Q: What does PET-OMAD-S (machine-learned potential) give for Mg₄SnS₅ [Immm, no. 71]?
A: The VRH shear modulus G is 44.52 GPa, the modulus of elasticity (Hill average) is 110.1 GPa, the polycrystalline Poisson's ratio ν (Hill average) is 0.236, the longitudinal wave velocity of the polycrystalline aggregate is 6.219 km/s, the polycrystalline transverse sound velocity is 3.655 km/s and the Debye temperature from elastic wave velocities is 454.0 K.

Task: estimate the PET-MAD-S 1.6 (machine-learned potential) result for HfAuAl [F-43m].
Answer: bulk modulus 134 GPa

Q: What does PBEsol give for BaY4Ca [P4/mmm]?
A: The frequency of the lowest Γ-point optical mode (negative values denote imaginary frequencies) is 37.01 cm^-1.

Task: estimate the HSE06 result for Al₂S₂Se [Immm, no. 71] (remark: without LO-TO splitting).
Answer: highest Γ-point phonon frequency 400 cm^-1

Q: What does HISS give for CuIn₂SnBi [P3m1, no. 156] (using the AuIn₂SnBi cell parameters) (remark: without LO-TO splitting)?
A: The highest Γ-point phonon frequency is 138 cm^-1.

Task: estimate the r2SCAN result for Si₄C₃Ge [I-42m, no. 121] (pressurized to 2.5 GPa).
Answer: frequency of the lowest Γ-point optical mode (negative values denote imaginary frequencies) 225.9 cm^-1

Task: estimate the HSE06 result for Pd₂AgGa₂ [P-3m1, no. 164].
Answer: volume 17.2 Å³ per atom

Task: estimate the PBEsol result for Ba2InPO6 [Fm-3m] (+0.75% biaxial strain in the (001) plane).
Answer: energy difference ΔE with respect to the unstrained lattice 1.179 meV atom⁻¹ and average in-plane stress (tensile positive) 2.032 GPa

Experiment gives BaCu4As2 (R-3m) a volume of 18.09 Å³/atom (diffraction).
Task: estimate the HSE06 result for BaCu₄As₂ [R-3m, no. 166].
Answer: volume 18.2 Å³ per atom

Q: What does HSE06 give for SrCoO₆Cl [P312, no. 149]?
A: The computed band gap E_g is 3.90 eV.

Q: What does PBEsol give for TaNbAl [I4mm, no. 107]?
A: The Debye temperature from elastic wave velocities is 317.7 K.

Q: What does RPA@r2SCAN give for InSnSb [P3m1] (remark: doubtful: it includes the strain energy of another functional's geometry)?
A: The enthalpy of formation is 0.00 eV per atom.

Task: estimate the HSE06 result for SrAc2S2H4 [I4/mmm].
Answer: volume 19.0 Å³ per atom

Q: What does HSE06 give for Ta2Si3C5 [P3m1]?
A: The computed band gap E_g is 0.00 eV.

Q: What does rMS-RPBEl give for TlCdRhCl₆ [P312, no. 149]?
A: The enthalpy of formation is -0.80 eV per atom.

In the lab, SrO (Fm-3m) shows a bulk modulus of 89.28 GPa (298 K, isothermal).
Task: estimate the PBEsol result for SrO [P63/mmc] (started as wurtzite).
Answer: bulk modulus 76 GPa